DFT (PBEsol) gives Hf2Au [I4/mmm] (+0.8% biaxial strain in the (001) plane) a resistivity times mean free path, ρλ (in the basal plane) of 18.90 10⁻¹⁶ Ω m², a resistivity times mean free path, ρλ (along c) of 22.20 10⁻¹⁶ Ω m², an energy relative to the unstrained cell of 1.223 meV/atom and a mean in-plane stress, positive in tension of 1.122 GPa. DFT (LDA) predicts that RhAl [P63/mmc] has a volume of 13.6 Å³ per atom. DFT (PBEsol) gives zinc-blende gallium arsenide [F4̄3m] ((001)-plane biaxial strain: +4.5%) a density of 5.057 g/cm³, a mean distance to the nearest neighbour of 2.493 Å, a shortest distance from As to its first shell of neighbours of 2.493 Å, a longest distance from As to its first shell of neighbours of 2.493 Å and a strain normal to the (001) plane of -4.267 %. Experiment gives unstrained GaAs (zincblende, F-43m) a density of 5.32 g/cm³ (300 K). RPBE predicts that hexagonal Mo₃Ir [P6̄m2] has a density of states within about 0.2 eV of the Fermi level of 1.003 states/eV per atom and a mean Fermi velocity of 3.924 10⁵ m/s. DFT (PBEsol) predicts that MgHgS2 [P-4m2] (+2% biaxial strain in the (001) plane) (remark: without LO-TO splitting) has a top optical phonon of 345 cm⁻¹. DFT (PBEsol) gives tetragonal Zn₃STe₂ [I4̄m2] an elastic constant C13 of 46.05 GPa, an elastic constant C33 of 77.88 GPa, an elastic constant C44 of 34.65 GPa, a Poisson's ratio (Hill average) of 0.301, a longitudinal speed of sound in a polycrystal of 4.150 km/s and a transverse speed of sound in a polycrystal of 2.212 km/s. DFT (PBEsol) gives wurtzite GaN [P63mc] (on the lattice of AlN) a theoretical band gap of 2.44 eV. When unstrained GaN (hexagonal, P63mc) is measured, the band gap is 3.4 eV. DFT (r2SCAN) gives fluorite-type lanthanum dihydride ((001)-plane biaxial strain: -0.5%) a density of states within about 0.2 eV of the Fermi level of 0.303 states/eV per atom, a mean Fermi velocity of 5.347 10⁵ m/s, a Drude plasma energy (mean over directions) of 3.984 eV, a Drude plasma energy (in the basal plane) of 4.000 eV, a Drude plasma energy (along c) of 3.950 eV and a resistivity times mean free path, ρλ (mean over directions) of 17.27 10⁻¹⁶ Ω m². In experiments on LaH2 (Fm-3m), the plasma energy is 3.88 eV (film, ellipsometry). PBE+D3(BJ) gives CdCl2 [R-3m] (at 3 GPa) a lowest optical phonon at the zone centre (negative if imaginary) of 143.4 cm⁻¹, a mean lattice thermal conductivity at 300 K of 3.301 W/(m K), a lattice thermal conductivity across the c axis at 300 K of 3.837 W/(m K), a lattice thermal conductivity along the c axis at 300 K of 2.230 W/(m K) and a mean lattice thermal conductivity at 300 K with a single isotope of each element of 3.332 W/(m K). PBE+D3 gives BaSn [Cmcm] a volume of 39.2 Å³ per atom. Measurements on it find a volume of 38.53 Å³/atom (diffraction). HSE06@PBE predicts that CdCl2-type cadmium bromide ((0001)-plane biaxial strain: +1.2%) has a theoretical band gap of 3.68 eV. When unstrained CdBr2 (R-3m) is measured, the band gap is 4.5 eV. DFT (PBEsol) gives stishovite (SiO2) [P42/mnm] (+2% uniaxial strain along [100]) a bulk modulus of 278 GPa. In the lab, unstrained SiO2 (stishovite, P42/mnm) shows a bulk modulus of 300 GPa (adiabatic, derived from shock data, shock Hugoniot data). DFT (PBE) predicts that cubic Li (lithium metal) [Fm3̄m] has a density of states within about 0.2 eV of the Fermi level of 0.496 states/eV per atom, a mean Fermi velocity of 7.975 10⁵ m/s, a shear modulus (Hill average) of 5.64 GPa, a Young's modulus (Hill average) of 14.90 GPa, an elastic constant C11 of 16.40 GPa and an elastic constant C12 of 12.71 GPa. In experiments on Li (bcc, Im-3m), the shear modulus is 4.23 GPa and the Young's modulus is 11.5 GPa. DFT (PBEsol) predicts that trigonal TaMo₂CN₂ [P3m1] has a density of states within about 0.2 eV of the Fermi level of 0.324 states/eV per atom, a shear modulus (Hill average) of 217.7 GPa, a Young's modulus (Hill average) of 545.0 GPa, an elastic constant C11 of 642.4 GPa, an elastic constant C12 of 191.8 GPa and an elastic constant C13 of 216.7 GPa. DFT (r2SCAN) predicts that L12 scandium trialuminide (remark: without LO-TO splitting) has a top optical phonon of 345 cm⁻¹. DFT (PBEsol) gives hcp osmium a resistivity times mean free path, ρλ (in the basal plane) of 6.388 10⁻¹⁶ Ω m² and a resistivity times mean free path, ρλ (along c) of 4.314 10⁻¹⁶ Ω m². DFT (PBEsol) gives alpha-nickel(II) sulfide [P6₃/mmc] (uniaxially strained by -2.4% along [11̄00]) a resistivity at 300 K of 40.1 μΩ cm. GFN1-xTB (tight binding) predicts that Pd [Fm-3m] has a volume of 15.8 Å³ per atom. As measured, it has a volume of 14.71 Å³/atom (diffraction). optB88-vdW gives B2 GaRu [Pm-3m] an energy of formation of -0.21 eV per atom. As measured, GaRu (Pm-3m) has a formation enthalpy of -0.3669 eV/atom (powder, high-temperature direct synthesis calorimetry). DFT (PBEsol) gives delta-titanium nitride (ε = -3.6% along [110], all other strain components zero) a resistivity at 300 K of 12.1 μΩ cm. In experiments on unstrained TiN (Fm-3m), the resistivity is 21.7 μΩ cm (bulk). HSE06@PBE predicts that MgO [Fm-3m] (+1.5% shear strain between [001] and [110]) has a theoretical band gap of 6.41 eV. In the lab, unstrained MgO (rocksalt, Fm-3m) shows a band gap of 7.67 eV (direct). PBE+D3(BJ) predicts that orthorhombic silicon disulfide [Ibam] ((100)-plane biaxial strain: +1.2%) has a volume of 24.0 Å³ per atom. Experimentally, unstrained SiS2 (Ibam) has a volume of 24.65 Å³/atom (diffraction). DFT (PBEsol) predicts that cubic RuWMo₂ [Fm3̄m] has a volume of 15.0 Å³ per atom. vdW-DF-cx gives GeCoSi [F-43m] a density of states within about 0.2 eV of the Fermi level of 0.457 states/eV per atom and a mean Fermi velocity of 6.134 10⁵ m/s. DFT (r2SCAN) gives tetragonal CaPd₂Ge₂ [I4/mmm] a volume of 18.8 Å³ per atom. revPBE predicts that trigonal HfWNbC₃ [P3m1] (remark: doubtful: it includes the strain energy of another functional's geometry) has an energy of formation of -0.49 eV per atom. MS2 gives rhombohedral AlBN₂ [R3m] (+3% equibiaxial strain in (0001), other strain components zero) a mean electron mass of 0.41 electron masses. DFT (r2SCAN) gives Cu [Fm-3m] an electron-phonon coupling constant λ of 0.125 and an electrons' mean free path at 300 K of 39.83 nm. As measured, it has an electron–phonon coupling constant of 0.13 (average over Fermi surface). DFT (PBEsol) predicts that tetragonal Ga₂AlAs₃ [I4̄m2] has a hole mass (harmonic mean over directions) of 0.125 m_e, a shear modulus (Hill average) of 41.82 GPa, a Young's modulus (Hill average) of 104.7 GPa, a Poisson's ratio (Hill average) of 0.251 and a Vickers hardness (empirical estimate) of 6.315 GPa. DFT (PBEsol) predicts that RbNa5 [P-3m1] has a bulk modulus of 5 GPa. DFT (LDA) gives face-centered cubic rhenium a density of states within about 0.2 eV of the Fermi level of 0.838 states/eV per atom, a mean Fermi velocity of 7.565 10⁵ m/s, a Drude plasma energy (mean over directions) of 9.932 eV, a resistivity times mean free path, ρλ (mean over directions) of 4.264 10⁻¹⁶ Ω m² and an energy relative to the hcp structure of 70.91 meV/atom. PBEsol+D3 gives tetragonal Cd₃S₂Se [I4̄m2] a mean electron mass of 0.10 electron masses.